Computed values

* Rb2NaMnH6 (P-3m1): r2SCAN+rVV10 (remark: doubtful: differences from other cells or methods may come from unequal k-meshes, smearings or other settings) largest spin moment on one atom 1.707 μB
* As1 Co2 La1 N1 (#63): HSEsol largest spin moment on one atom 1.953 μB
* O4 Ta1 Tb1 (#15): DFT-HSE06 largest spin moment on one atom 5.916 μB; vs experiment: ordered moment = 7.5 μB (monoclinic fergusonite (M), for Tb, 1.5 K, powder neutron diffraction)
* CaGe2O5 (P-1), Na substituting for Ge (site 1 of 3), 1 in 8: DFT-PBEsol (remark: doubtful: two programs disagree under PBEsol) largest spin moment on one atom 0.630 μB
* F7 Na2 Ni1 V1 (#74): DFT-r2SCAN (remark: not the ground state) largest spin moment on one atom 1.753 μB
* Br6 F6 In1 O6 Sn11 (#1): DFT-r2SCAN largest spin moment on one atom 0.410 μB
* Al1 Fe1 Li2 O4 (#31): PBEsol+U largest spin moment on one atom 4.057 μB
* Cs2 F6 V1 (#225), substitutional Cr impurity at the vanadium site ($\mathrm{Cr_{V}}$), substituted fraction x = 1/4: DFT-r2SCAN (remark: doubtful: the run may have ended in a false, metastable or unconverged electronic or spin state) largest spin moment on one atom 2.221 μB
* MnAlGe (Pnma), (100) surface, 12.4 Å film: r2SCAN+rVV10 largest spin moment on one atom 3.802 μB
* Sr2YTaO6 (P21/c), Ru substituting for Ta, 1 in 4: DFT-PBEsol (remark: doubtful: two programs disagree under PBEsol) largest spin moment on one atom 1.658 μB
* Co3Ag2Al (C2/m), (100) surface, 16.2 Å film: WC largest spin moment on one atom 1.707 μB
* Ba1 Fe1 O6 Os1 (#149), neutral O-site vacancy ($\mathrm{V_{O}}$), supercell of 27 atoms: DFT-r2SCAN largest spin moment on one atom 2.732 μB
* SrCa2Te3 (P-3m1), P substituting for Te (next to 6 Ca), 16.7% P: DFT-r2SCAN (remark: doubtful: differences from other cells or methods may come from unequal k-meshes, smearings or other settings) largest spin moment on one atom 0.615 μB
* VOF (P41212): DFT-r2SCAN largest spin moment on one atom 1.645 μB
* hexagonal Tb$_{2}$O$_{3}$: PBEsol+U largest spin moment on one atom 5.890 μB
* O4 Ti1 V1 (#44): SOGGA largest spin moment on one atom 0.913 μB